Crystal, Symmetry, Method, Remark, Result, expt.
rhombohedral Co2NiRu, R3m, MACE-MPA-0 (machine-learned potential), -, second-order elastic constant C44 107.7 GPa; VRH Poisson's ratio 0.275; longitudinal sound velocity vl (polycrystalline) 6.285 km s⁻¹; vt (polycrystal) 3.501 km s⁻¹; Debye temperature ΘD from the average sound velocity 508.2 K, -
tetragonal Cu5Co, P4/mmm, EAM (force field), -, second-order elastic constant C44 78.87 GPa; VRH Poisson's ratio 0.328; longitudinal sound velocity vl (polycrystalline) 4.766 km s⁻¹; vt (polycrystal) 2.413 km s⁻¹; Debye temperature ΘD from the average sound velocity 354.7 K, -
W, Im-3m, r²SCAN, -, second-order elastic constant C44 151.9 GPa; VRH Poisson's ratio 0.287; longitudinal sound velocity vl (polycrystalline) 5.277 km s⁻¹; vt (polycrystal) 2.886 km s⁻¹; Debye temperature ΘD from the average sound velocity 380.4 K, "C44 151.5 GPa (single crystal), Poisson's ratio 0.28 (bcc), longitudinal speed of sound 5410 m/s, or 5.41 km/s (polycrystal, drawn), transverse speed of sound 2.89 km/s (ultrasonic), Debye temperature 383 K (A2)"
hexagonal Ir6GeSi2, P-6, PET-OMAD-S (machine-learned potential), -, second-order elastic constant C44 93.62 GPa; VRH Poisson's ratio 0.425, -
TlGaPAs, R3m, PBE, -, second-order elastic constant C44 27.01 GPa, -
trigonal Sc2YN3, P-3m1, PBE, doubtful, second-order elastic constant C44 134.9 GPa; VRH Poisson's ratio 0.199; longitudinal sound velocity vl (polycrystalline) 8.659 km s⁻¹; vt (polycrystal) 5.309 km s⁻¹; Debye temperature ΘD from the average sound velocity 750.8 K, -
trigonal Al2NP, P3m1, PBE, doubtful, second-order elastic constant C44 49.29 GPa; VRH Poisson's ratio 0.292; empirically estimated Vickers hardness 8.122 GPa; longitudinal sound velocity vl (polycrystalline) 8.251 km s⁻¹; vt (polycrystal) 4.471 km s⁻¹; Debye temperature ΘD from the average sound velocity 598.8 K, -
tetragonal NbTaTiN3, I4mm, SevenNet-l3i5 (machine-learned potential), -, second-order elastic constant C44 48.54 GPa; VRH Poisson's ratio 0.382; longitudinal sound velocity vl (polycrystalline) 6.565 km s⁻¹; vt (polycrystal) 2.868 km s⁻¹; Debye temperature ΘD from the average sound velocity 440.4 K, "NbTaTiN3 (alloy, Fm-3m): Debye temperature 673 K (calorimetric, T^3 term of low-temperature heat capacity)"
cubic In2IrLi, Fm-3m, PBEsol, -, second-order elastic constant C44 77.20 GPa; VRH Poisson's ratio 0.336; longitudinal sound velocity vl (polycrystalline) 4.085 km s⁻¹; vt (polycrystal) 2.030 km s⁻¹; Debye temperature ΘD from the average sound velocity 265.2 K, -
tetragonal Co3CdO4, P-4m2, PET-OMat-S (machine-learned potential), not the ground state, second-order elastic constant C44 40.88 GPa, -
trigonal Pt2Sn2S7Se, P3m1, PET-OMAD-S+D3(BJ) (machine-learned potential), doubtful: it relaxed to a cell whose proportions differ from the given one's by over 8%, second-order elastic constant C44 29.46 GPa; VRH Poisson's ratio 0.285, -
trigonal Ti3CN2, P-3m1, PET-OMAD-S (machine-learned potential), -, second-order elastic constant C44 199.0 GPa, -
trigonal GaIn3Te2Se2, P3m1, PET-OMAD-S+D3(BJ) (machine-learned potential), -, second-order elastic constant C44 9.63 GPa; VRH Poisson's ratio 0.311, -
Ge4Te3Se, R3m, PBEsol, -, second-order elastic constant C44 41.80 GPa; VRH Poisson's ratio 0.213; longitudinal sound velocity vl (polycrystalline) 3.691 km s⁻¹; vt (polycrystal) 2.229 km s⁻¹; Debye temperature ΘD from the average sound velocity 249.5 K, -
trigonal MoAl2O6, P-31m, PET-OMat-S (machine-learned potential), -, second-order elastic constant C44 198.8 GPa; VRH Poisson's ratio 0.216; longitudinal sound velocity vl (polycrystalline) 9.613 km s⁻¹; vt (polycrystal) 5.786 km s⁻¹; Debye temperature ΘD from the average sound velocity 898.0 K, -
tetragonal PdCo2Fe3, P4/mmm, PET-OMat-S (machine-learned potential), -, second-order elastic constant C44 99.87 GPa; VRH Poisson's ratio 0.325; longitudinal sound velocity vl (polycrystalline) 5.477 km s⁻¹; vt (polycrystal) 2.788 km s⁻¹; Debye temperature ΘD from the average sound velocity 403.2 K, -
Ca2NH, P-3m1, SevenNet-0+D3(BJ) (machine-learned potential), -, second-order elastic constant C44 19.71 GPa, -
rhombohedral ZnCaAsI, R3m, PET-MAD-S 1.6+D3(BJ) (machine-learned potential), doubtful: it relaxed to a cell whose proportions differ from the given one's by over 8%, second-order elastic constant C44 3.18 GPa, -
Ba2NbSnO6, I4/m, MACE-MPA-0 (machine-learned potential), -, second-order elastic constant C44 67.49 GPa; VRH Poisson's ratio 0.174; longitudinal sound velocity vl (polycrystalline) 5.248 km s⁻¹; vt (polycrystal) 3.296 km s⁻¹; Debye temperature ΘD from the average sound velocity 439.6 K, -
In4PAs3, P3m1, PBE, doubtful, second-order elastic constant C44 20.82 GPa; VRH Poisson's ratio 0.305; empirically estimated Vickers hardness 3.427 GPa; longitudinal sound velocity vl (polycrystalline) 3.963 km s⁻¹; vt (polycrystal) 2.100 km s⁻¹; Debye temperature ΘD from the average sound velocity 227.9 K, -
trigonal Zn6S3SeTe2, P3m1, PET-OMAD-S (machine-learned potential), -, second-order elastic constant C44 21.61 GPa, -
rhombohedral FePt2Co, R-3m, EAM (force field), -, second-order elastic constant C44 50.82 GPa; VRH Poisson's ratio 0.377; longitudinal sound velocity vl (polycrystalline) 4.237 km s⁻¹; vt (polycrystal) 1.880 km s⁻¹; Debye temperature ΘD from the average sound velocity 270.2 K, -
Al, Fm-3m, PBE, -, second-order elastic constant C44 33.15 GPa; VRH Poisson's ratio 0.330; longitudinal sound velocity vl (polycrystalline) 6.579 km s⁻¹; vt (polycrystal) 3.317 km s⁻¹; Debye temperature ΘD from the average sound velocity 434.9 K, "C44 28.5 GPa (cubic, single crystal, 298 K), Poisson's ratio 0.33 (fcc), longitudinal speed of sound 6.32 km/s (at 5 MHz), transverse speed of sound 3.04 km/s (polycrystal, 295 K), Debye temperature 428 K (referred to 0 K)"
rhombohedral WNb3TaC5, R3m, PET-MAD-S 1.6 (machine-learned potential), -, second-order elastic constant C44 190.7 GPa; VRH Poisson's ratio 0.286; longitudinal sound velocity vl (polycrystalline) 6.498 km s⁻¹; vt (polycrystal) 3.559 km s⁻¹; Debye temperature ΘD from the average sound velocity 529.9 K, -